## Cu1 Mg1 O2 (space group Cmme)
HSE06 results
calculated band gap: 3.05 eV

## Au6 Cu1 Ga2 (space group P-62m)
r2SCAN results
calculated band gap: 0.00 eV

## VSiO(PO4)2 (space group P-1)
r²SCAN+U results
calculated band gap: 2.89 eV

## Pt1 W1 (space group Pmmn)
r2SCAN results
calculated band gap: 0.00 eV

## Mg5 Sc10 Se3 Te21 Zr2 (space group P3m1)
HSE06 results
calculated band gap: 0.72 eV

## NbMoC (space group P4/nmm)
r2SCAN results
calculated band gap: 0.00 eV

## Al6 C6 Ca2 Sr1 (space group P-3m1)
evGW0 results
calculated band gap: 1.50 eV

## Zr2N2Te (space group P-3m1)
HSE06 results
calculated band gap: 0.00 eV

## Al8 C3 N4 (space group Cm)
HSE06 results
calculated band gap: 2.34 eV

## Sr2TaN3 (space group C2/c)
r²SCAN+rVV10 results
calculated band gap: 2.84 eV

## Ag3 Al2 O9 Si2 (space group I4_1/amd)
r2SCAN results
calculated band gap: 0.00 eV

## Cl1 N2 Nd1 Sr2 (space group P-3m1)
HSE06 results
remark: 4f levels left out
calculated band gap: 1.99 eV

## Mg4 Se3 Te1 (space group R3m)
r²SCAN+rVV10 results
calculated band gap: 2.17 eV

## Ga3 In1 (space group I-42d)
HSE06 results
calculated band gap: 0.00 eV

## As2 O8 Sr5 (space group Pmn2_1)
HSE06 results
calculated band gap: 4.29 eV

## C3H10PO3N (space group P2_1)
DD-RSH-CAM results
calculated band gap: 10.17 eV

## Al1 Lu2 Re3 (space group P6_3/mmc)
r2SCAN results
calculated band gap: 0.00 eV

## MgTi2N2 (space group P4/nmm)
r2SCAN results
calculated band gap: 0.00 eV

## Al1 Hf3 Si2 (space group Cmcm)
r2SCAN results
calculated band gap: 0.00 eV

## F16 Mo1 O16 P8 Tl7 (space group C2/m)
HSE06 results
calculated band gap: 0.00 eV

## Fe2 Mn1 Ni4 Sb4 Ti1 (space group P-42m)
r2SCAN results
calculated band gap: 0.00 eV

## Zr2AlN MAX phase
HSE06 results
calculated band gap: 0.00 eV

## Li1 O2 Sb1 (space group C2/c)
optB86b-vdW results
calculated band gap: 1.91 eV

## Ca6BeTh6F30 (space group R-3)
DD-r²SCANH with spin-orbit coupling results
calculated band gap: 2.54 eV

## LiNi2H3 (space group I4/mmm)
HSE06 results
calculated band gap: 0.00 eV

## Ge1 O2 (space group I4/m)
HSE06 results
calculated band gap: 4.38 eV
lab value: Ge1 O2 (rutile, P42/mnm): band gap 4.6 eV (single crystal, spectroscopic ellipsometry)

## Bi1 N3 Th3 (space group C2/m)
G0W0 with spin-orbit coupling results
calculated band gap: 0.84 eV

## F7 La1 Ti1 (space group P2_1)
HSE06 results
calculated band gap: 6.68 eV

## Cd2 Cl1 P1 (space group I-42d)
r2SCAN results
calculated band gap: 1.47 eV

## Ge1 Pt6 Rh1 (space group I4mm)
r2SCAN results
calculated band gap: 0.00 eV

## As1 Li1 Sr1 (space group Pnma)
r²SCAN+rVV10 results
calculated band gap: 1.44 eV

## Au4 In6 K1 (space group P-6m2)
r2SCAN results
calculated band gap: 0.00 eV